DFT results

Cd3Sn2MgO6 (space group P4mm), at 1.5 GPa; DFT-r2SCAN; calculated smallest direct gap: 0.804 eV
ordered Hf0.5Zr0.25Ti0.25O2 (space group No. 111), biaxial ε_∥ = +2.4%, (001) plane; GW (G₀W₀@PBE); calculated smallest direct gap: 5.119 eV
Rb2PbCdBr6 (space group P4/mmm), on the lattice of Rb2PbCdCl6; AM05; calculated smallest direct gap: 1.504 eV
Rb3Ca2Cl7 (rubidium calcium chloride) (space group No. 139); mBJ; calculated smallest direct gap: 6.844 eV
magnesium germanium nitride (space group No. 14), biaxial ε_∥ = +1%, (010) plane; DFT-HSE06; calculated smallest direct gap: 3.667 eV [measured: MgGeN2 (Pna21): band gap = 4.28 eV (film, optical transmittance)]
ordered Na0.5Li0.5CuSe (space group No. 71), biaxial ε_∥ = -1%, (001) plane; DFT-PBE; calculated smallest direct gap: 0.838 eV
vacancy-ordered double perovskite cesium hexachlorostannate (space group No. 225), +2.4% uniaxial strain parallel to [001]; HSE06@PBE; calculated smallest direct gap: 3.944 eV [measured: unstrained Cs2SnCl6 (Fm-3m): optical gap = 4.66 eV (diffuse reflectance)]
MgSn2GeO4 (space group No. 8); GW (G₀W₀@PBE); calculated smallest direct gap: 2.994 eV